ordered Hf0.6Ti0.4Se1.6Te0.4, atomically thin sheet
functional: HSE12s
calculated largest eigenvalue gap in the neighborhood of the Fermi level: 0.203 eV
calculated energy separation between the highest filled and lowest empty states: 0.203 eV

Pb2CdTe3 (P-3m1, trigonal), V(Cd)^{×}, 24-atom supercell
functional: TASK
calculated largest eigenvalue gap in the neighborhood of the Fermi level: 0.781 eV
calculated energy separation between the highest filled and lowest empty states: 0.000 eV

CuHgF5 (C2/m, monoclinic), Ag(Hg), 1-in-4 replacement
functional: SCAN0
calculated largest eigenvalue gap in the neighborhood of the Fermi level: 2.687 eV
calculated energy separation between the highest filled and lowest empty states: 2.687 eV
net μ_spin per cell: 2.997 Bohr magnetons
maximum local spin moment: 1.318 Bohr magnetons

Ag2HgSiSSe3 (Cm, monoclinic)
functional: HSE06
calculated largest eigenvalue gap in the neighborhood of the Fermi level: 1.018 eV
calculated energy separation between the highest filled and lowest empty states: 1.018 eV

Y2NiF8 (C2/m, monoclinic)
functional: TM
calculated largest eigenvalue gap in the neighborhood of the Fermi level: 2.402 eV
calculated energy separation between the highest filled and lowest empty states: 2.402 eV

ScGeNbO6 (P42nm, tetragonal)
functional: HSE06
calculated largest eigenvalue gap in the neighborhood of the Fermi level: 3.644 eV
calculated energy separation between the highest filled and lowest empty states: 3.644 eV

BeO (beryllia) (P42/mnm, tetragonal), Si(Be), 1-in-16 replacement
functional: DSH
calculated largest eigenvalue gap in the neighborhood of the Fermi level: 6.044 eV
calculated energy separation between the highest filled and lowest empty states: 6.044 eV
expt.: undoped BeO (wurtzite, P63mc): band gap = 10.6 eV

Na2LiRhH6 (Fm-3m, cubic), Pb(Li), 1-in-4 replacement
functional: HSE06
calculated largest eigenvalue gap in the neighborhood of the Fermi level: 0.963 eV
calculated energy separation between the highest filled and lowest empty states: 0.000 eV
net μ_spin per cell: 1 Bohr magnetons
maximum local spin moment: 0.234 Bohr magnetons

TlAsSe3 (P21, monoclinic), Se(As)^{×}, 40-atom supercell
functional: LDA
calculated largest eigenvalue gap in the neighborhood of the Fermi level: 0.473 eV
calculated energy separation between the highest filled and lowest empty states: 0.000 eV

H4CoO2Br2 (C2/m), I substituting for Br, 1 in 6
functional: HSE06
remark: doubtful
calculated largest eigenvalue gap in the neighborhood of the Fermi level: 3.736 eV

Hf2ZrSn2Se10 (P-3m1), neutral Zr-on-Sn antisite, 45-atom cell
functional: HSE06+D3(BJ)
calculated largest eigenvalue gap in the neighborhood of the Fermi level: 0.715 eV
calculated energy separation between the highest filled and lowest empty states: 0.715 eV

Co3Se4O10Cl2 (C2/m)
functional: HSE06
calculated largest eigenvalue gap in the neighborhood of the Fermi level: 3.911 eV
calculated energy separation between the highest filled and lowest empty states: 3.911 eV
maximum local spin moment: 2.728 Bohr magnetons

CsNiF3 (cesium nickel trifluoride) (R3m, rhombohedral), Mn(Ni) (site 1 of 2), 1-in-6 replacement
functional: r2SCAN+rVV10
calculated largest eigenvalue gap in the neighborhood of the Fermi level: 2.039 eV
calculated energy separation between the highest filled and lowest empty states: 2.039 eV

GaAlBAs3 (Cm, monoclinic)
functional: HSE06
calculated largest eigenvalue gap in the neighborhood of the Fermi level: 1.318 eV
calculated energy separation between the highest filled and lowest empty states: 1.318 eV

Rb2KCoH6 (Fm-3m, cubic)
functional: HSE06
calculated largest eigenvalue gap in the neighborhood of the Fermi level: 4.431 eV
calculated energy separation between the highest filled and lowest empty states: 4.431 eV

Al4CO4 (Cmc21)
functional: M06-SX
calculated largest eigenvalue gap in the neighborhood of the Fermi level: 5.316 eV
calculated energy separation between the highest filled and lowest empty states: 5.316 eV